With r²SCAN+rVV10, we obtain for C2I3O2Os (Cm) an average volume per atom of 28.5 Å³/atom.

With r²SCAN+rVV10, we obtain for Cl9Cu3Mo2 (R32) a formation energy per atom of -0.88 eV atom⁻¹.

Calculations on Ti2Be17 (R-3m) with r2SCAN yield a net magnetization of 0.00 μB per atom.

With r2SCAN, we obtain for BaLiP7 (P-1) a formation energy per atom of -0.51 eV atom⁻¹.

Calculations on BiClO2Sr (P21/m) with r²SCAN+rVV10 yield a density of 5.64 g/cc, a signed distance to the hull of all other phases (positive above) of 20 meV/atom and an E_coh per atom of 4.58 eV atom⁻¹.

With r2SCAN, we obtain for Li2Hf2As3 (R-3m) an average volume per atom of 18.6 Å³/atom.

When BaMo6S8 (R-3) is measured, the volume is 19.54 Å³/atom (177 K, diffraction). Calculations on BaMo6S8 (R-3) with r2SCAN yield an average volume per atom of 20.1 Å³/atom.

When FRb (Fm-3m) is measured, the volume is 22.43 Å³/atom (diffraction). With PBE0, we obtain for rock-salt FRb (Fm-3m) an average volume per atom of 23.0 Å³/atom.

With PBE0, we obtain for C2Li2MgO6 (R-3) a computed energy band gap of 7.43 eV.

With r2SCAN, we obtain for K2O3Pb (Pnma) a mass of O2 liberated in step 1 per unit mass of starting material of 3.2 %.

When Bi2O2Se (I4/mmm) is measured, the volume is 18.49 Å³/atom (diffraction). Calculations on Bi2O2Se (P-3m1) with r2SCAN yield an average volume per atom of 19.4 Å³/atom.

Measurements on AlCl3 (C2/m) find a volume of 22.09 Å³/atom (diffraction). Calculations on AlCl3 (P21/c) with r²SCAN+rVV10 yield an average volume per atom of 26.5 Å³/atom.

In experiments on Pt3Si (phase not stated), the formation enthalpy is -211 kJ/mol, or -0.546 eV/atom (298 K). With r2SCAN, we obtain for Pt3Si (I4/mcm) a formation energy per atom of -0.49 eV atom⁻¹.

In the lab, O3Sc2 (Ia-3) shows a volume of 11.80 Å³/atom (diffraction). Calculations on O3Sc2 (C2/c) with PBE yield an average volume per atom of 12.8 Å³/atom.

Calculations on Co3LiNiS4 (P-42m) with r2SCAN (remark: the magnetic order is undecided) yield a net magnetization of 0.22 μB per atom.

With r2SCAN, we obtain for B9Gd (P4/mmm) a bulk modulus of 155 GPa.